DFT results

crystal, space group, system, expt., method, result
yttrium magnesium germanide (YMgGe), P6₃/mmc, -, -, r2SCAN, formation enthalpy -0.60 eV per atom
HgCdTe2, P-4m2, -, -, PET-OMAD-S (machine-learned potential), bulk elastic modulus 39 GPa
barium silicide (Ba₂Si), Pnma, -, -, PET-OMAD-S (machine-learned potential), G_VRH 13.46 GPa; Hill Young's modulus EH 33.91 GPa; VRH Poisson's ratio 0.260; longitudinal wave speed cL in a polycrystal 2.994 km s⁻¹; vt (polycrystal) 1.705 km s⁻¹; θD^el 170.6 K
fluorite-type CoSi₂, Fm-3m, at a pressure of 5 GPa, -, PBE, calculated band gap 0.00 eV
ordered Ta₀.₅Nb₀.₅Si, Fm-3m, -, -, r2SCAN, calculated band gap 0.00 eV
zinc-blende AlAs, F-43m, "+1.6% biaxial strain in the (111) plane, other dimensions held", unstrained AlAs (F-43m): electron mass 0.71 m_e (low temperature), PBE+D3, electron effective mass 0.33 mₑ
WVN2, P-6m2, -, -, rVV10, volume per atom 9.8 Å³/atom
CdS, P63/mmc, -, "CdS (wurtzite, P63mc): bulk modulus 62 GPa (298 K)", PBE+D3(BJ), bulk elastic modulus 76 GPa
sphalerite ZnSe, -, +2% (111) biaxial strain, -, rSCAN, E_strain 6.825 meV atom⁻¹; mean in-plane stress σ∥ (positive = tensile) 2.595 GPa
titanium tantalum niobium carbide (TiTaNb₂C₄), I-4m2, -, -, PBEsol, formation enthalpy -0.75 eV per atom
epsilon-ZrH₂, -, -, -, PET-OMAD-S (machine-learned potential), G_VRH 22.67 GPa; Hill Young's modulus EH 64.21 GPa; elastic constant C11 183.7 GPa; elastic constant C12 108.3 GPa; elastic constant C13 112.1 GPa; elastic constant C33 135.2 GPa
antiperovskite InSc₃C, -, -, -, PBEsol, longitudinal wave speed cL in a polycrystal 6.843 km s⁻¹; vt (polycrystal) 4.298 km s⁻¹; θD^el 534.7 K
GaBAs₂, R3m, -, -, PET-OMAD-S (machine-learned potential), elastic constant C44 48.20 GPa; VRH Poisson's ratio 0.247; estimated Vickers hardness (empirical correlation) 8.070 GPa; longitudinal wave speed cL in a polycrystal 5.463 km s⁻¹; vt (polycrystal) 3.167 km s⁻¹; θD^el 399.7 K
Au2AgSn, P-6m2, -, -, vdW-DF-cx, volume per atom 21.3 Å³/atom
wurtzite BP, P6₃mc, -, "BP (F-43m): smallest direct gap 4.25 eV (film, photo- and electroreflectance)", revPBE+D3(BJ), calculated minimum direct energy gap 2.816 eV
ordered Si₀.₅Ge₀.₅, Pmma, -, -, PBEsol, vt (polycrystal) 3.784 km s⁻¹; θD^el 449.7 K
calcium magnesium antimonide (CaMg₂Sb₂), P-3m1, at a pressure of 1 GPa, -, LDA, calculated band gap 0.65 eV
half-Heusler FeTaSb, F-43m, -, -, PBEsol, formation enthalpy -0.36 eV per atom
hcp Hf, -, -, "band gap 0 eV (a metal, no gap)", LAK, calculated band gap 0.00 eV
K4H3I, Pm-3m, -, -, LDA, directionally averaged hole effective mass (harmonic mean) 4.050 mₑ; G_VRH 9.24 GPa; Hill Young's modulus EH 23.22 GPa; Γ-point frequency of the computational cell's topmost phonon branch 444.6 cm⁻¹; VRH Poisson's ratio 0.256; longitudinal wave speed cL in a polycrystal 3.751 km s⁻¹
CaF2, Fm-3m, -, "a = 5.46 Å (cubic), density 3.18 g/cm³ (natural)", PBEsol, unit-cell edge length a 5.427 Å; crystallographic density Dx 3.245 g/cc; average nearest-neighbor distance 2.350 Å
magnesium zinc oxide (MgZn₂O₃), I-4m2, -, -, PBEsol, lowest optical phonon frequency at Γ (imaginary shown as negative) 113.0 cm⁻¹; mean phonon thermal conductivity κph at a temperature of 300 K 31.02 W m⁻¹ K⁻¹; in-plane (⊥ c) lattice thermal conductivity at 300 K 34.42 W m⁻¹ K⁻¹; lattice thermal conductivity (κxx + κyy + κzz)/3 at 300 K with one isotope per element 33.42 W m⁻¹ K⁻¹
NaN3, R-3m, -, "formation enthalpy 21 kJ/mol, or 0.0544 eV/atom", PBEsol, formation enthalpy -0.16 eV per atom
beryllium tungsten oxide (BeWO₄), F-43m, -, -, SevenNet-0 (machine-learned potential), bulk elastic modulus 77 GPa
TiSiC2, R3m, "+1.5% biaxial strain in the (0001) plane, other dimensions held", -, HSEsol, calculated minimum direct energy gap 2.238 eV
diamond (C), -, +2% (001) biaxial strain, "C (diamond, Fd-3m): hole mass 1.1 m_e (single crystal, effective mass from Hall data, natural p-type, Hall measurements)", GFN1-xTB (tight binding), directionally averaged hole effective mass (harmonic mean) 0.414 mₑ; E_strain 16.08 meV atom⁻¹; mean in-plane stress σ∥ (positive = tensile) 22.50 GPa
Ge₅Si, P3m1, -, -, rev-vdW-DF2, volume per atom 23.5 Å³/atom
TiWMoAl, F-43m, -, -, PBE, lowest optical phonon frequency at Γ (imaginary shown as negative) 129.5 cm⁻¹
ordered Na₁.₂₅Li₀.₇₅Te, P-43m, -, -, PET-OMAD-S (machine-learned potential), bulk elastic modulus 21 GPa
B1 BeO, -, -, "BeO (α, P63mc): formation enthalpy -145.4 kcal/mol, or -3.153 eV/atom (298 K)", PBEsol, formation enthalpy -2.42 eV per atom
CuAu-ordered GaP₀.₅As₀.₅, P-4m2, +1.5% (001) biaxial strain, -, PBEsol, unit-cell edge length a 3.982 Å; lattice parameter c 5.469 Å; crystallographic density Dx 4.699 g/cc; average nearest-neighbor distance 2.401 Å; minimum first-shell distance around Ga 2.387 Å; longest Ga–neighbour distance in the first coordination sphere 2.444 Å
c-BN, -, uniaxial strain ε = +2.4% along [110], "unstrained BN (zincblende, F-43m): band gap 6.4 eV (300 K)", HSE03, calculated band gap 5.18 eV